Simulation summary

Within PBEsol+D3(BJ), AlGaNP in R3m, No. 160 (at a pressure of 5 GPa) (remark: without LO-TO splitting) is found to have a top zone-centre optical mode of 565 cm-1.

Within PBE+D3(BJ), KCuH2O2 in C2 is found to have a conduction-band effective mass of 0.87 m_0.

Within PBEsol, Pd3Pt3GeSi2 in P-62m, No. 189 (remark: doubtful: it includes the strain energy of another functional's geometry) is found to have a ΔHf of -0.64 eV per atom.

Si3Ge5 in P-43m, No. 215 (biaxially strained by -1% in the (001) plane) was studied in GFN1-xTB (tight binding), where its energy relative to the unstrained structure equals 1.614 meV/atom and its average in-plane normal stress (+ tensile, − compressive) equals -1.137 GPa.

Within PBE0, AlIn5N6 in Cm, No. 8 is found to have a calculated band gap of 1.63 eV.

Within PBE, cubic double perovskite MoCaBa2O6 (biaxially strained by +3% in the (001) plane) is found to have a mass per unit volume of 5.325 g cm⁻³, a mean nearest-neighbor separation of 2.190 Å, a min. Ba–1NN distance of 3.021 Å, a largest Ba–ligand distance in the first coordination shell of 3.084 Å and a lattice strain Δd/d0 of the (001) planes of -1.457 %.

MnS2 in Pnnm, No. 58 was studied in PBEsol, where its atomic volume equals 13.5 A^3/atom. Experiment gives MnS2 (Pa-3) a volume of 18.76 Å³/atom (diffraction).

Pt7Cu in Fm-3m was studied in EAM (force field), where its atomic volume equals 14.5 A^3/atom. Experimentally, it has a volume of 14.77 Å³/atom (diffraction).